Computed values

Calculations on Ta4FeP (P4/mcc) ((001) biaxial strain, ε = +2.4%) with DFT-HSE06 yield a N(E) within ~0.4 eV of EF of 0.551 states/eV per atom.
Calculations on carbon dioxide (Cmce) with rVV10 yield a V/N of 14.0 Å^3/atom. When CO2 (Pa-3) is measured, the volume is 14.82 Å³/atom (150 K, diffraction).